| Formula | Symmetry | Functional | Calculated band gap E_g [eV] | expt. |
|---|---|---|---|---|
| LuAlO3 perovskite | - | DD-r²SCANH with spin-orbit coupling | 9.12 | - |
| CdIn4I6 | P4/mnc | r²SCAN+rVV10 | 1.64 | - |
| CrI2 | I4_1/amd, tetragonal | r²SCAN+rVV10 | 0.73 | - |
| BaZnSiS4 | Ama2, orthorhombic | HSE | 3.99 | - |
| CaZrTeO6 | P321 | HSE | 5.13 | - |
| FeTiO3 | Pnc2 | r²SCAN+U | 1.21 | - |
| NaCuFeF6 | Pc, monoclinic | r²SCAN+U | 1.10 | - |
| Tl4HgTe3 | Ibam, orthorhombic | r²SCAN+rVV10 | 0.33 | - |
| Cu3Nb2O8 | P-1, triclinic | HSE | 3.26 | Cu3Nb2O8 (P-1): band gap 2.5 eV (film, 145 nm, 295 K, UV-vis absorption edge) |
| half-Heusler YAuPb | - | HSE | 0.00 | - |
| LiZn2AlSe4 | I-42m, tetragonal | HSE | 3.16 | - |
| 1T-PtS2 | P-3m1 | HSE06 with spin-orbit coupling | 1.42 | band gap 0.7 eV (powder, quoted from Hulliger) |
| Gd3Si5 | P-62m, hexagonal | GGA-PBE | 0.00 | - |
| Ni2O3 | R-3c, rhombohedral | r²SCAN | 0.00 | - |
| LiClO3 | Pmn2_1, orthorhombic | HSE | 5.19 | - |
| Li2SiF6 | P312 | DD-r²SCANH | 15.30 | - |